Simulation summary

HfO2 in P42/mnm, on the lattice of TiO2 / DFT (r2SCAN) (remark: without LO-TO splitting) / ω_max(Γ): 1035 cm-1 [measured: unstrained HfO2 (monoclinic, P21/c): highest zone-centre phonon 774 cm⁻¹ (highest Raman-active mode, Raman spectroscopy)]
monoclinic NiTiHf2Si8 in Pm, +3% (001) biaxial strain / PET-OMat-S (machine-learned potential) / V/N: 16 Å³/atom
tetragonal HfTiO4 (hafnium titanate) in I-4m2, at 10 GPa / SevenNet-0 (machine-learned potential) / V/N: 12 Å³/atom
trigonal MoWS2Se2 in P3m1, -2.4% (0001) biaxial strain / optB88-vdW / computed band gap Eg: 0.2 eV [measured: MoWS2Se2 (alloy, P63/mmc): optical gap 1.74 eV (nanostructure, UV-Vis absorbance)]
Sb2Se2Te, atomically thin sheet, uniaxial strain of +0.75% in the sheet plane, transverse to the shortest primitive vector / DFT-PBE / valence band maximum below the vacuum level: 5.5 eV
trigonal CrMo2WN4 in P3m1, -1.5% (0001) biaxial strain / DFT-PBE (remark: doubtful) / D(E) averaged from about 0.2 eV below to about 0.2 eV above EF: 0.475 states/eV per atom / total energy per atom referenced to zero strain: 10.36 meV atom⁻¹ / mean in-plane normal stress in the tension-positive convention: -11.34 GPa
trigonal WSeTe in P-3m1, P-3m1 ordering, 14% unlike pairs / rev-vdW-DF2 / V/N: 23 Å³/atom
orthorhombic TaTiO4 in Cmmm / DFT-PBEsol / V/N: 11 Å³/atom
tetragonal K4HI3 in P4/mmm / DFT (r2SCAN) / hole eff. mass (directional harmonic avg.): 8.995 m_0
TiGe2 in I4/mmm / PW91 / D(E) averaged from about 0.2 eV below to about 0.2 eV above EF: 0.911 states/eV per atom / mean Fermi velocity ⟨vF⟩: 4.217 10⁵ m/s
tetragonal Ga2Co3Fe3C in P4mm, at 4.5 GPa / DFT-PBE / D(E) averaged from about 0.2 eV below to about 0.2 eV above EF: 0.673 states/eV per atom / spin polarization near EF: -64.86 % / maximum spin magnetic moment on a single atom: 2.254 μB
trigonal Cd2Hg2S3Se in P3m1 / PBE+D3 / lowest Γ-point phonon frequency excluding acoustic modes (imaginary reported as negative): 19.93 cm-1
hexagonal AlInTe3 in P63/mmc, at 6 GPa / PBE+D3(BJ) / computed band gap Eg: 0.0 eV
Al7N2P3As2 in Cm / DFT (LDA) / computed direct band gap: 0.878 eV
monoclinic Al3GaZn6O12 in Cm, uniaxially strained by +2% along [001] / DFT-PBE / V/N: 11 Å³/atom
tetragonal PCoO3 in P4mm, at 5 GPa / DFT-PBEsol / V/N: 10 Å³/atom
fluorite-type strontium chloride in Fm-3m / DFT (r2SCAN) / V/N: 29 Å³/atom [measured: volume 28.30 Å³/atom (diffraction)]
Pd2CuBi in P-6m2 / PET-MAD-S 1.6 (machine-learned potential) / shear modulus (VRH average): 14.61 GPa / Hill Young's modulus EH: 41.95 GPa / elastic constant C11: 114.1 GPa / elastic constant C12: 107.5 GPa / elastic constant C13: 91.87 GPa / elastic constant C33: 176.0 GPa
moissanite-6H (silicon carbide), initially P63mc, polymorph 1 / DFT (r2SCAN) / relative energy vs. the P3m1 polymorph: -0.35 meV atom⁻¹
cubic CuSe (copper(II) selenide) in Fm-3m / r2SCAN+D3(BJ) / V/N: 16 Å³/atom [measured: CuSe (P63/mmc): volume 19.31 Å³/atom (diffraction)]
tetragonal KCaI3 (potassium calcium iodide) in P4/mbm / PET-MAD-S 1.6 (machine-learned potential) / V/N: 44 Å³/atom
hexagonal AlP (aluminum phosphide) in P63/mmc / rev-vdW-DF2 / lowest Γ-point phonon frequency excluding acoustic modes (imaginary reported as negative): -124.6 cm-1
TiMo4Cr3N8 in P3m1, at 6 GPa / DFT (LDA) / D(E) averaged from about 0.4 eV below to about 0.4 eV above EF: 0.549 states/eV per atom
cubic CoNaCs2F6 in Fm-3m, uniaxially strained by -1.5% along [111] / DFT (r2SCAN) / spin polarization near EF: -100 % / maximum spin magnetic moment on a single atom: 3.122 μB